DFT (r2SCAN) gives the (100) surface of SnSi2Ge3 [I-4m2] (8.1 Å film, hydrogen-capped) a VBM depth below vacuum of 4.5 eV.

HSE06@PBE gives a free-standing 2D crystal of GaInSSe [P3m1] (layer number N = 1) (remark: doubtful) a VBM depth below vacuum of 6.3 eV.

As measured, GaS (P63/mmc) has an ionisation energy of 6.5 eV (ultraviolet photoemission in ultrahigh vacuum). HSE06@PBE predicts that a free-standing 2D crystal of hexagonal gallium(II) sulfide (layer number N = 1) has a VBM depth below vacuum of 6.8 eV.

DFT-PBEsol gives a thin film exposing the (001) face of silver(I) chloride (thickness ~11 Å, Cu replacing the outermost Ag atoms) a VBM depth below vacuum of 5.2 eV.

DFT-PBEsol predicts that the (100) face of SnPb<sub>2</sub>SeTe<sub>2</sub> [Imm2] (8.9 Å slab) has a VBM depth below vacuum of 4.4 eV.

DFT (LDA) predicts that a free-standing 2D crystal of SnGeSe<sub>2</sub> [Pmc2<sub>1</sub>] (2-layer) (remark: doubtful) has a VBM depth below vacuum of 4.3 eV.

PBE+D4 predicts that the (11-20) face of Al<sub>5</sub>P<sub>2</sub>As<sub>3</sub> [R3m] (8.0 Å slab) has a VBM depth below vacuum of 5.5 eV.

PBE+U gives the (010) face of CoLiF<sub>4</sub> [P2<sub>1</sub>/c] (4.8 Å slab) (remark: not the ground state) a VBM depth below vacuum of 8.7 eV.